Crystal & Symmetry & System & expt. & Method & Remark & Result \\
\hline
PdHF6 & C2/m & +1.5% biaxial strain in the (001) plane & - & optB88-vdW & - & calculated band gap 0.00 eV \\
B6PAs3Sb2 & P3m1 & - & - & PBEsol & without LO-TO splitting & highest zone-center phonon 750 cm⁻¹ \\
TlRuCrO6 & P312 & - & - & SOGGA & doubtful & density of states within about 0.2 eV of the Fermi level 0.744 states/eV per atom; spin polarisation near the Fermi level 7.81 %; largest spin moment on one atom 1.608 μB \\
CuInSTe & R3m & - & - & PET-OMat-S (machine-learned potential) & - & shear modulus (Hill average) 14.76 GPa; Young's modulus (Hill average) 40.24 GPa; elastic constant C11 72.65 GPa; elastic constant C12 44.94 GPa; elastic constant C13 31.69 GPa; elastic constant C33 80.62 GPa \\
Ta4VMn5 & P4/mmm & -1% biaxial strain in the (001) plane & - & TM & - & density of states within about 0.2 eV of the Fermi level 0.270 states/eV per atom \\
HfMn3Zn8 & P3m1 & - & - & WC & - & magnetic moment 0.77 μB per atom \\
CuAu-ordered Ga2PAs & - & +2% (001) biaxial strain & - & PBEsol & - & lowest optical phonon at the zone centre (negative if imaginary) 87.31 cm⁻¹ \\
WCoRu3 & Cm & - & - & MS1 & - & density of states within about 0.2 eV of the Fermi level 0.909 states/eV per atom \\
Sn4SSe2Te & P4mm & - & - & PET-MAD-S 1.6 (machine-learned potential) & - & volume 28.9 Å³ per atom \\
GaAl2N3 & Amm2 & at the lattice parameters of InAl2N3 & GaAl2N3 (alloy, P63mc): band gap = 4.87 eV (film, optical transmittance and reflectance) & HSE06 & - & calculated smallest direct gap 2.622 eV \\
ZrW2MoC4 & C2/m & - & - & r2SCAN & - & volume 11.0 Å³ per atom \\
Y2Ni4AlGe3 & P-4m2 & +3% [100] uniaxial strain, lateral dimensions fixed & - & PBEsol & - & calculated band gap 0.00 eV \\